Calculations on Ga5NP2As2 (R3m, rhombohedral) with PBE yield an a-axis length of 3.849 Å, a c-axis length of 47.09 Å, a theoretical density of 4.736 g/cm^3 and an average nearest-neighbor distance ⟨d_NN⟩ of 2.287 Å.
Calculations on Sc3AlN4 (R-3m) with PBEsol yield an a-axis length of 3.097 Å, a c-axis length of 30.16 Å, a theoretical density of 4.333 g/cm^3, an average nearest-neighbor distance ⟨d_NN⟩ of 2.174 Å, a minimum distance from Al to its nearest neighbors of 2.113 Å and a longest Al bond length in the first coordination shell of 2.113 Å.
With PBEsol, we obtain for CdIn2SnSb4 (Cm, monoclinic) (+1.5% (001) biaxial strain) an a-axis length of 15.48 Å, a cell length b of 4.679 Å, a c-axis length of 7.876 Å, a theoretical density of 5.618 g/cm^3, an average nearest-neighbor distance ⟨d_NN⟩ of 2.815 Å and a minimum distance from Cd to its nearest neighbors of 2.783 Å.
Calculations on Ru5Pt3 (Pmm2, orthorhombic) (uniaxial [100] strain of -2%) with PBE yield an a-axis length of 2.700 Å, a cell length b of 4.413 Å, a c-axis length of 9.635 Å, a theoretical density of 15.78 g/cm^3, an average nearest-neighbor distance ⟨d_NN⟩ of 2.689 Å and a minimum distance from Pt to its nearest neighbors of 2.696 Å.
Experiment gives unstrained MgAl2C2 (P-3m1) a = 3.377 Å. Calculations on T2-MgAl2C2 (-0.8% (11-20) biaxial strain) with PBEsol yield an a-axis length of 3.357 Å, a c-axis length of 5.726 Å, a theoretical density of 3.022 g/cm^3, an average nearest-neighbor distance ⟨d_NN⟩ of 2.090 Å, a minimum distance from C to its nearest neighbors of 1.996 Å and a longest C bond length in the first coordination shell of 2.187 Å.
Calculations on Y2HfTiO7 (Cm, monoclinic) (-3% (010) biaxial strain) with PBE yield an a-axis length of 6.616 Å, a cell length b of 9.905 Å, a c-axis length of 5.284 Å, a theoretical density of 5.037 g/cm^3, an average nearest-neighbor distance ⟨d_NN⟩ of 1.950 Å and a minimum distance from Ti to its nearest neighbors of 1.784 Å.
When unstrained MoB4 (P63/mmc) is measured, the density is 6.176 g/cm³. Calculations on MoB4 (molybdenum tetraboride) (Immm, orthorhombic) (-1% (001) biaxial strain) with PBEsol yield an a-axis length of 2.913 Å, a cell length b of 4.903 Å, a c-axis length of 5.771 Å, a theoretical density of 5.609 g/cm^3, an average nearest-neighbor distance ⟨d_NN⟩ of 1.861 Å and a minimum distance from B to its nearest neighbors of 1.776 Å.
In the lab, GeBi2Te4 (trigonal, R-3m) shows a density of 7.512 g/cm³ (calculated from X-ray cell). With rVV10, we obtain for GeBi2Te4 (R3m) an a-axis length of 4.423 Å, a c-axis length of 42.30 Å, a theoretical density of 6.958 g/cm^3, an average nearest-neighbor distance ⟨d_NN⟩ of 3.076 Å, a minimum distance from Ge to its nearest neighbors of 2.908 Å and a longest Ge bond length in the first coordination shell of 2.908 Å.
Calculations on Al3PN2 (Cmc2_1, orthorhombic) with PBEsol yield an a-axis length of 10.15 Å, a cell length b of 5.765 Å, a c-axis length of 5.333 Å, a theoretical density of 2.979 g/cm^3 and an average nearest-neighbor distance ⟨d_NN⟩ of 1.982 Å.
With PBE, we obtain for K6IrCrF12 (R-3m, rhombohedral) (at 4 GPa) an a-axis length of 6.157 Å, a c-axis length of 30.08 Å, a theoretical density of 3.566 g/cm^3, an average nearest-neighbor distance ⟨d_NN⟩ of 2.221 Å, a minimum distance from Cr to its nearest neighbors of 1.905 Å and a longest Cr bond length in the first coordination shell of 1.905 Å.
Calculations on MgAl2HfO6 (R32, rhombohedral) with r2SCAN yield an a-axis length of 5.098 Å, a c-axis length of 12.47 Å, a theoretical density of 6.261 g/cm^3 and an average nearest-neighbor distance ⟨d_NN⟩ of 1.904 Å.
Calculations on GaB4N5 (R3m, rhombohedral) with r2SCAN yield an a-axis length of 2.684 Å, a c-axis length of 33.28 Å, a theoretical density of 4.390 g/cm^3, an average nearest-neighbor distance ⟨d_NN⟩ of 1.569 Å, a minimum distance from N to its nearest neighbors of 1.506 Å and a longest N bond length in the first coordination shell of 1.639 Å.
Experiment gives unstrained W2C (Mo2C type, P-3m1) a density of 17.2 g/cm³ (pycnometer). Experiment gives unstrained W2C (anti-CdI2 type, P-3m1) a = 3, c = 4.73 Å. Calculations on alpha-W2C (P-3m1) (+0.8% biaxial strain in the (0001) plane) with PBEsol yield an a-axis length of 3.056 Å, a c-axis length of 4.612 Å, a theoretical density of 16.90 g/cm^3, an average nearest-neighbor distance ⟨d_NN⟩ of 2.117 Å, a minimum distance from W to its nearest neighbors of 2.117 Å and a longest W bond length in the first coordination shell of 2.117 Å.
With PBE+U, we obtain for LaCo2F8 (I-42m, tetragonal) an a-axis length of 4.914 Å and a c-axis length of 12.02 Å.
Calculations on Pr2Mn17C2 (C2/m, monoclinic) with PBE yield an a-axis length of 9.626 Å, a cell length b of 8.740 Å, a c-axis length of 6.472 Å and a conventional unit-cell parameter β of 98.30 degrees.
In experiments on Ca4GdB3O10 (Cm), a = 8.105, b = 16.032, c = 3.56 Å (295 K, powder XRD, on the paper's own axes). With PBE+U, we obtain for Ca4GdB3O10 (Cm, monoclinic) an a-axis length of 8.145 Å, a cell length b of 16.16 Å, a c-axis length of 3.581 Å and a conventional unit-cell parameter β of 101.3 degrees.